## tetragonal Hf2Zr2N3 (No. 139)
HSE06 results
calculated E_gap: 0.0 eV

## orthorhombic CsRbLi4Bi2 (No. 25)
LDA results
elastic-constant Debye temperature TD: 167.0 K

## LiCa2AsO (P4/mmm)
rMS-RPBEl results
hole eff. mass (directional harmonic avg.): 0.214 m₀

## monoclinic PdNiTe4 (No. 10)
rVV10 results
enthalpy of formation: -0.2 eV atom⁻¹

## tetragonal Ti4Mn (No. 87)
SevenNet-l3i5 (machine-learned potential) results
remark: without LO-TO splitting
top zone-centre optical mode: 258 cm^-1

## Cu2GaAlS4 (I-4)
PBEsol+U results
calculated E_gap: 1.8 eV

## tetragonal Li2MnSnSe4 (No. 82)
RS-DDH results
net magnetization: 0.0 μ_B/atom

## orthorhombic AuPd2Al4 (No. 65)
r2SCAN results
volume per atom: 16 A^3/atom

## rhombohedral CdZn3S2Te2 (No. 160)
PET-OMat-S (machine-learned potential) results
minimum optical phonon frequency ω_min at the Γ point (imaginary modes negative): 26.47 cm^-1

## tetragonal InAlP2 (No. 115), under biaxial strain of +3% in the (100) plane
PBEsol results
minimum optical phonon frequency ω_min at the Γ point (imaginary modes negative): 61.75 cm^-1

## HfSn2S5Se (P3m1)
rVV10 results
second-order elastic constant C13: 14.60 GPa
second-order elastic constant C33: 35.88 GPa
second-order elastic constant C44: 9.90 GPa
ν (Hill average): 0.254

## Mg2HgZn3Te6 (P3m1)
LDA results
enthalpy of formation: -0.4 eV atom⁻¹

## tetragonal CaAg5Mg (No. 119)
LDA results
calculated E_gap: 0.0 eV

## monoclinic PtBr2ClI (No. 12)
HSE06+D3(BJ) results
hole eff. mass (directional harmonic avg.): 1.536 m₀

## orthorhombic Sn3PbS3Se (No. 47)
r2SCAN+SOC results
volume per atom: 26 A^3/atom

## tetragonal YZnSi (No. 109)
r2SCAN results
ρ0 × λ (∥ c): 17.45 10⁻¹⁶ Ω m²

## trigonal Ag2Zn3 (No. 164)
PBEsol results
density of states N(E) averaged over approximately EF ± 0.2 eV: 0.346 states/eV per atom

## h-BN, ε = +1% along [11-20], all other strain components zero
DD-RSH-CAM results
calculated min. direct gap: 7.016 eV
measured: BN (hexagonal (layered), P63/mmc): smallest direct gap = 6.42 eV (film, 300 K, photocurrent excitation spectroscopy)

## tetragonal TaCoAl5 (No. 123)
optB86b-vdW results
density of states N(E) averaged over approximately EF ± 0.2 eV: 0.490 states/eV per atom

## trigonal AlBNP (No. 156)
DD-PBE0 results
calculated E_gap: 2.1 eV

## trigonal Na2PtO2 (No. 164), at the lattice parameters of Na2NiO2
r2SCAN results
minimum optical phonon frequency ω_min at the Γ point (imaginary modes negative): -377.7 cm^-1

## BaMg2As2O8 (R-3), at 4.5 GPa
PBEsol results
minimum optical phonon frequency ω_min at the Γ point (imaginary modes negative): 100.3 cm^-1
mean high-frequency relative permittivity: 3.365
mean long-wavelength refractive index: 1.835
optical anisotropy Δn (ne − no): -0.025

## tetragonal CuMnAs (No. 129), (001) in-plane biaxial strain of -3%, no out-of-plane cell relaxation
PBEsol results
remark: not the ground state
minimum optical phonon frequency ω_min at the Γ point (imaginary modes negative): 95.14 cm^-1

## YRhAuCu (Pmmm)
rev-vdW-DF2 results
enthalpy of formation: -0.6 eV atom⁻¹